Simulation summary

formula & space group & case & method & remark & heat of formation [eV per atom] & experiment \\
\hline
InGa3As2P2 & Pmm2 & - & DFT (PBEsol) & - & -0.30 & - \\
hafnium tin selenide HfSn2Se6 & C2/m, No. 12 & - & optPBE-vdW & - & -0.64 & - \\
iridium germanide IrGe & Pnma, No. 62 & - & r2SCAN meta-GGA & - & -0.35 & formation enthalpy = -66.21 kJ/mol (direct synthesis calorimetry) \\
LiNaS4SbSc & P2/m, No. 10 & - & HSE06 hybrid DFT & - & -1.30 & - \\
CsKMgPb intermetallic & Ama2, No. 40 & - & r2SCAN meta-GGA & - & -0.23 & - \\
calcium titanium fluoride CaTiF6 & Fm-3m, No. 225 & - & r²SCAN-L & - & -3.76 & - \\
lanthanum tin telluride LaSnTe3 & P-31m, No. 162 & - & MACE-MPA-0+D3(BJ) (machine-learned potential) & - & -0.76 & - \\
Ti12Cu3Ni & I4/mmm & - & r²SCAN+rVV10 & - & -0.09 & - \\
MnAl6Si2 & P-62m & - & r²SCAN+rVV10 & - & 0.02 & - \\
InScSe2 & P4/mmm & - & DFT-LDA & doubtful: it includes the strain energy of another functional's geometry & -0.97 & - \\
copper zirconium telluride Cu2ZrTe3 & P2_1/m, No. 11 & - & r²SCAN+D3(BJ) & - & -0.56 & - \\
TaCu2 & Fmmm & - & r2SCAN meta-GGA & - & 0.12 & - \\
copper lead hydride CuPbH6 & R-3m, No. 166 & - & DFT (PBEsol) & - & 0.39 & - \\
Mn5RuFe4 intermetallic & P4/mmm, No. 123 & - & SevenNet-l3i5 (machine-learned potential) & doubtful: it relaxed to a cell whose proportions differ from the given one's by over 8% & 0.05 & - \\
yttrium titanium nitride Y3TiN & Pm-3m, No. 221 & - & SevenNet-l3i5 (machine-learned potential) & - & -0.58 & - \\
strontium magnesium selenide SrMg5Se6 & C2/m, No. 12 & - & HSE06 hybrid DFT & - & -1.50 & - \\
FePd4Pt4 & C2/m & - & PET-OMat-S (machine-learned potential) & - & -0.09 & - \\
barium palladium sulfide Ba2PdS & Fd-3m, No. 227 & - & DFT (PBEsol) & - & -1.19 & - \\
magnesium indium hydride MgInH5 & Immm, No. 71 & - & RPA@r²SCAN & - & 0.16 & - \\
RuAl2 intermetallic & Cmcm, No. 63 & - & RPA@r²SCAN & - & -0.63 & - \\
Cd2Mg6S9Te3Zn4 & Pm, No. 6 & - & DFT-LDA & doubtful: it includes the strain energy of another functional's geometry & -0.91 & - \\
CaMgO2 & Pmmn & - & MS0 & doubtful: it includes the strain energy of another functional's geometry & -2.92 & - \\
lead cadmium tin sulfide PbCdSn2S4 & I4/mmm, No. 139 & - & SCAN+rVV10 & doubtful: it includes the strain energy of another functional's geometry & -0.53 & - \\
Ba2RuAu intermetallic & R3m, No. 160 & - & DFT-LDA & doubtful: it includes the strain energy of another functional's geometry & 0.06 & - \\
Al3Ca3O14Sn2Ta & P321, No. 150 & - & HSE06 hybrid DFT & - & -2.70 & - \\
Hf2MnIn intermetallic & P4/mmm, No. 123 & - & SCAN & doubtful: it includes the strain energy of another functional's geometry & -0.26 & - \\
ordered Sn0.75Si0.25 & I-42d, No. 122 & - & GAM & - & 0.35 & - \\
cobalt palladium silicide CoPdSi4 & R-3m, No. 166 & - & SCAN+rVV10 & - & -0.35 & - \\
CdIn7 intermetallic & Fm-3m, No. 225 & - & DFT (PBEsol) & - & 0.01 & - \\
Ti2Sn2SSe7 & P3m1 & - & rev-vdW-DF2 & - & -0.55 & - \\
SrY2S3 & P-3m1 & started as P-3m1 (form 2) & r2SCAN meta-GGA & - & -2.33 & - \\
LaOSi & R-3m, No. 166 & - & optB88-vdW & - & -2.31 & - \\